DFT results

With HSE12s, we obtain for intermetallic Ba4Mg4Cu3Ag (space group I4mm) an average volume per atom of 32.2 A^3/atom.
Calculations on thallium hexafluoroantimonate (TlSbF6) (space group R-3m) with MS0 yield an average volume per atom of 17.0 A^3/atom.
Calculations on VMo4 (space group R-3m) with PET-OMAD-S (machine-learned potential) yield an average volume per atom of 14.8 A^3/atom.
Calculations on MgSSeZn (space group R3m) (at 1 GPa) with DFT (LDA) yield an average volume per atom of 22.0 A^3/atom.
With DFT-HSE06, we obtain for manganese iron boride (MnFeB2) (space group Amm2) ((001)-plane biaxial strain: +3%) an average volume per atom of 9.0 A^3/atom.
With DFT-r2SCAN, we obtain for SrSnO3 (space group R-3c) an average volume per atom of 13.3 A^3/atom. Experimentally, SrSnO3 (Pnma) has a volume of 13.07 Å³/atom (diffraction).
Calculations on intermetallic Sr2AgGa3 (space group P-6m2) with MS-PBEl yield an average volume per atom of 26.7 A^3/atom.
With DFT-HSE06, we obtain for strontium indium oxide (Sr3In2O6) (space group I4/mmm) an average volume per atom of 15.8 A^3/atom.
With DFT (LDA), we obtain for cubic sodium antimonide ((001)-plane biaxial strain: +1.5%) an average volume per atom of 24.5 A^3/atom. Measurements on unstrained Na3Sb (P63/mmc) find a volume of 29.48 Å³/atom (diffraction).
Calculations on Ti6O (space group P-31m) with GFN1-xTB (tight binding) yield an average volume per atom of 15.8 A^3/atom. In experiments on it, the volume is 15.43 Å³/atom (diffraction).
Calculations on intermetallic AuPd2Sn (space group I-4m2) with DFT-r2SCAN yield an average volume per atom of 16.9 A^3/atom.
With DFT-r2SCAN, we obtain for Ge8S3Se4Te (space group R3m) an average volume per atom of 23.4 A^3/atom.
With PET-OMat-S (machine-learned potential), we obtain for iron copper sulfide (FeCu4S4) (space group I-42m) an average volume per atom of 16.7 A^3/atom.
With DFT-PBEsol, we obtain for CPbSi4 (space group Imm2) an average volume per atom of 19.0 A^3/atom.
With DFT-r2SCAN, we obtain for magnesium beryllium cadmium telluride (Mg4BeCdTe6) (space group Cm) an average volume per atom of 31.9 A^3/atom.
With r2SCAN+D3(BJ), we obtain for sulphur trioxide (SO3) (space group P2_1/c) ((010)-plane biaxial strain: +1%) an average volume per atom of 13.2 A^3/atom. When unstrained SO3 (P21/c) is measured, the volume is 13.78 Å³/atom (diffraction).
With BLYP, we obtain for AsO6PbPt (space group P312) an average volume per atom of 14.2 A^3/atom.
Calculations on sodium ruthenium bromide (Na2RuBr6) (space group Fm-3m) with DFT-r2SCAN yield an average volume per atom of 29.1 A^3/atom.
Calculations on intermetallic W2Al (space group I4/mmm) with MACE-MPA-0 (machine-learned potential) yield an average volume per atom of 15.5 A^3/atom.
With DFT-PBEsol, we obtain for B1 strontium oxide (at 16 GPa) an average volume per atom of 14.9 A^3/atom. In the lab, SrO (Fm-3m) at ambient pressure shows a volume of 17.19 Å³/atom (298 K, diffraction).
With DFT-r2SCAN, we obtain for rubidium hexafluorobromate (RbBrF6) (space group R-3m) an average volume per atom of 16.2 A^3/atom.
With MACE-MPA-0 (machine-learned potential), we obtain for MgCuO2 (space group P4/mmm) an average volume per atom of 10.5 A^3/atom.
Calculations on zinc mercury selenide (ZnHgSe2) (space group Cm) (-1% axial strain in the [001] direction) with DFT-PBEsol yield an average volume per atom of 25.3 A^3/atom.
With DFT-r2SCAN, we obtain for intermetallic LiNbIrIn (space group F-43m) an average volume per atom of 15.9 A^3/atom.